DFT results

Crystal; Space group; System; Theory; Result; expt.
CaLaPtCu; P3m1; -; r2SCAN+SOC; energy of formation -0.62 eV/atom; -
Co2CuAl5; Pm; -; GGA-PBEsol; volume 12.9 Å³/atom; -
YCu5Te; P4/mmm; -; PET-OMat-S (machine-learned potential); volume 17.8 Å³/atom; -
Y2Ni2Te; P-6m2; -1% isotropic strain within the (0001) plane; HSE; computed band gap 0.00 eV; -
MgYZn2; Fm-3m; -; HSE; energy of formation -0.36 eV/atom; -
SbNbO4; I41/a; -; SevenNet-0 (machine-learned potential); volume 13.3 Å³/atom; SbNbO4 (Pna21): volume = 13.47 Å³/atom (diffraction)
AcKSe2; R-3m; -2% isotropic strain within the (0001) plane; r²SCAN; "lowest optical phonon at the zone centre (negative if imaginary) 87.44 cm⁻¹; mean electronic relative permittivity 4.531; long-wavelength refractive index (mean over directions) 2.129; birefringence (extraordinary less ordinary index) -0.228"; -
NbZr2TiN4; Pmm2; -; GGA-PBEsol; volume 10.9 Å³/atom; -